r²SCAN run on Be₂C [Fm-3m] finished: cell volume per atom = 6.7 Å³ per atom [observed: volume = 6.77 Å³/atom (diffraction)]
PBEsol run on Cd2HgS2Se [Imm2] (remark: doubtful: the gap is so narrow that the bands may be inverted) finished: m_e* = 0.03 m_e
PET-OMAD-S+D3(BJ) (machine-learned potential) run on ordered CdS₀.₆Se₀.₄ [R3m] finished: min. optical phonon freq. at Γ (imag. as negative) = 21.64 cm-1
PBE+D3(BJ) run on ScAl2BN4 [Cm], on the lattice of GaAl2BN4 finished: mean nearest-neighbour (NN) spacing = 1.799 Å, ⟨d⟩ from the Sc site to its 4 NNs = 2.208 Å